Calculated properties

- tetragonal germanium dioxide: r2SCAN+D3(BJ) calculated max. energy gap near E_F 2.603 eV, calculated energy gap between occupied and unoccupied states 2.603 eV; vs experiment: band gap = 4.68 eV (rutile, 10 K, optical absorption)
- (010) Ir2Ba2BGe2 surface [C2/m], 4.3 Å film: PBEsol (remark: doubtful) average DOS within approximately ±0.2 eV of the Fermi level 0.376 states/eV per atom
- SnGe4SiN8 [F-43m], neutral Ge on the N site (Ge_N) (next to 3 Ge and 1 Si), 28-atom cell, from the pure elements: PBEsol energy of formation 5.43 eV
- (110) ZnCaBa surface [I4mm], 13.6 Å film: PBEsol specific surface energy 0.50 J m-2
- Ti3SiGe2 [P63/mmc], neutral Si-site vacancy (V_Si), 36-atom cell: HISS average DOS within approximately ±0.4 eV of the Fermi level 0.289 states/eV per atom
- CoNiCu6 [P3m1], (11-20) surface, 6.2 Å film: HSE06 (remark: doubtful: it includes the strain energy of another functional's geometry) specific surface energy 1.54 J m-2
- Ga5AgCa2 [P21/m]: r²SCAN average DOS within approximately ±0.4 eV of the Fermi level 0.290 states/eV per atom
- AgPd6Mn2 [C2/m]: PBEsol (remark: not the ground state) longitudinal wave velocity of the polycrystalline aggregate 4.801 km/s, polycrystalline shear wave velocity 2.348 km/s, θ_D from the mean sound velocity 320.8 K